hexagonal Al5AsC3 (No. 186); PET-MAD-S 1.6 (machine-learned potential); GH 62.66 GPa; VRH Young's modulus 160.9 GPa; elastic stiffness constant C11 198.1 GPa; elastic stiffness constant C12 90.16 GPa; elastic stiffness constant C13 62.53 GPa; elastic stiffness constant C33 299.1 GPa
orthorhombic ordered SnSe0.5S0.5 (No. 26); MACE-MPA-0 (machine-learned potential); cell volume per atom 27.6 Å³ per atom
GaSbO4 (P3121); PBE0@PBE; computed E_gap 4.62 eV
LaNi2Si3 (P6/mmm), +0.8% biaxial strain in the (0001) plane; GGA-PBEsol; cell volume per atom 15.0 Å³ per atom
monoclinic GeSSe (No. 7); PET-MAD-S 1.6 (machine-learned potential); GH 15.05 GPa; VRH Young's modulus 36.93 GPa; maximum phonon frequency at Γ (simulation cell) 384.2 cm⁻¹; energy relative to the I212121 ordering 0.777 meV atom⁻¹
monoclinic Hf3N8Si3 (No. 5); HSE03; computed E_gap 2.70 eV
trigonal Al2As3Ga4P3 (No. 156), -1% uniaxial strain along [11-20]; GGA-PBEsol; orientationally averaged effective hole mass (harmonic average) 0.223 m_0; strain energy 0.883 meV atom⁻¹; axial stress under uniaxial loading (tensile positive) -1.247 GPa
tetragonal scheelite BiVO4 (I41/a); GGA-PBEsol; computed E_gap 2.06 eV
monoclinic ordered YIn1.5Al0.5N3 (No. 8); GGA-PBEsol (remark: doubtful); orientationally averaged effective hole mass (harmonic average) 0.705 m_0
orthorhombic MoO9Te2 (No. 65); GGA-PBEsol (remark: doubtful); orientationally averaged effective hole mass (harmonic average) 1.542 m_0
1T-Se2Sn (No. 164), +1% biaxial strain in the (0001) plane; PBEsol+D3(BJ); cell volume per atom 24.1 Å³ per atom [observed: unstrained Se2Sn (P-3m1): volume = 25.64 Å³/atom (diffraction)]
hexagonal C2CrTa3 (No. 194); revTPSS; average DOS within approximately ±0.4 eV of the Fermi level 0.566 states/eV per atom
trigonal Cr2HfN4W (No. 156), -1% biaxial strain in the (0001) plane; r²SCAN (remark: doubtful); cell volume per atom 9.4 Å³ per atom
trigonal C2HfSi (No. 156); PET-OMat-S (machine-learned potential); elastic stiffness constant C44 15.34 GPa
hexagonal CdSe (No. 194); PBE+D3(BJ); bulk modulus 68 GPa [observed: CdSe (wurtzite, P63mc): bulk modulus = 53 GPa]
orthorhombic O6PbSrZr2 (No. 65); HSE06@PBE; computed E_gap 4.20 eV
Fe2Pt3Ni3 (Cmmm); EAM (force field); cell volume per atom 12.1 Å³ per atom
rhombohedral ordered In0.8Al0.2As (No. 160); GGA-PBEsol; ρ_calc 5.269 g/cm^3; average distance from each atom to its closest neighbor 2.579 angstrom; a 4.249 angstrom; lattice constant c 52.05 angstrom; ⟨d⟩ from the As site to its 4 NNs 2.603 angstrom
tetragonal ordered In0.2Ga0.4Al0.4As (No. 119); revPBE; orientationally averaged effective hole mass (harmonic average) 0.076 m_0
monoclinic HNa2O4P (No. 4), +0.5% uniaxial strain along [010]; r²SCAN; longest Na–X distance (X = first-shell neighbor) 2.773 angstrom
orthorhombic GeO4Ti (No. 65); rigid-ion Morse (force field); bulk modulus 253 GPa
rhombohedral AlAs3Ga5Sb3 (No. 146); PET-OMat-S (machine-learned potential); bulk modulus 49 GPa
trigonal ordered In0.25Ga0.75Te (No. 156); r²SCAN+D3(BJ); cell volume per atom 31.7 Å³ per atom
trigonal AuB2LiSi2 (No. 164); GGA-PBE; cell volume per atom 13.5 Å³ per atom